Simulation summary

Zr3S2Se2Te2 (space group P-3m1) by r²SCAN+D3(BJ) => density of states within about 0.2 eV of the Fermi level 0.137 states/eV per atom
NbS2Se2V (space group No. 164), spins ferromagnetic by r²SCAN+rVV10 => theoretical band gap 0.00 eV
Al2B6Zn (space group No. 191), on the lattice of MgAl2B6 by SCAN => density of states within about 0.2 eV of the Fermi level 0.098 states/eV per atom
FHOZn (space group No. 31) by PBEsol => volume 9.0 Å³ per atom; vs experiment: FHOZn (Pnma): volume 9.38 Å³/atom (diffraction)
O6Pt3Re (space group No. 65) by r²SCAN+rVV10 => density of states within about 0.2 eV of the Fermi level 0.385 states/eV per atom
As4Ca3Cd2 (space group No. 12) by PBEsol => volume 23.3 Å³ per atom
Ba2O8SrTa2 (space group No. 166), on the lattice of Ba2SrV2O8 by SOGGA => theoretical band gap 4.42 eV
Ta5Al (space group C2/m) by r2SCAN => bulk modulus 188 GPa